In the lab, Sc3InN (Pm-3m) shows a volume of 17.60 Å³/atom (diffraction). At the PBE level, antiperovskite Sc3InN in Pm-3m shows a volume per atom of 17.8 Å3/atom.

When C2Ca (P-1) is measured, the volume is 16.32 Å³/atom (diffraction). According to LDA, tetragonal C2Ca has a volume per atom of 14.8 Å3/atom.

At the MACE-MPA-0+D3(BJ) (machine-learned potential) level, Cd2O4SnZn in Amm2 (at a pressure of 2 GPa) shows a volume per atom of 13.7 Å3/atom.

At the SevenNet-l3i5 (machine-learned potential) level, Al2As2GaInSb2 in Cc shows a volume per atom of 28.2 Å3/atom.

In experiments on unstrained BiFeO3 (R3c), the volume is 12.48 Å³/atom (diffraction). At the rSCAN level, rhombohedral BiFeO3 in R3c (uniaxial [0001] strain of +3%) (remark: not the ground state) shows a volume per atom of 12.9 Å3/atom.

At the GFN1-xTB (tight binding) level, CuLiS8Ti4 in F-43m (uniaxial [111] strain of -1%) shows a volume per atom of 17.3 Å3/atom.

According to PBEsol, K6NbSbSe8 in R3 has a volume per atom of 31.4 Å3/atom.

According to MACE-MPA-0 (machine-learned potential), AgNa3O in Pm-3m (biaxially strained by -1.6% in the (001) plane) has a volume per atom of 20.4 Å3/atom.